First-principles data

ordered ZnS0.5Te0.5 (No. 160), +0.75% (0001) biaxial strain; DFT-PBEsol; cell volume per atom: 23.7 Å³ per atom
WRu2Al (Fm-3m); AM05; cell volume per atom: 14.0 Å³ per atom
hexagonal NiSb, -3% axial strain in the [0001] direction; DFT (LDA); cell volume per atom: 16.1 Å³ per atom [expt.: unstrained NiSb (P63/mmc): volume = 17.22 Å³/atom (diffraction)]
CuAu3 (No. 221); DFT-PBEsol; cell volume per atom: 15.7 Å³ per atom [expt.: volume = 17.07 Å³/atom (diffraction)]
cubic SrF2 (No. 225), at 5 GPa; DFT-PBE; cell volume per atom: 15.7 Å³ per atom [expt.: SrF2 (Fm-3m) at ambient pressure: volume = 15.54 Å³/atom (diffraction)]
NaI (Fm-3m), at 1.5 GPa; PET-OMAD-S (machine-learned potential); cell volume per atom: 30.4 Å³ per atom [expt.: NaI (Fm-3m) at ambient pressure: volume = 33.90 Å³/atom (diffraction)]
GaAl2P3 (No. 119); PET-OMAD-S (machine-learned potential); cell volume per atom: 20.3 Å³ per atom
TiZr2N3 (No. 139); DFT-PBEsol; cell volume per atom: 11.1 Å³ per atom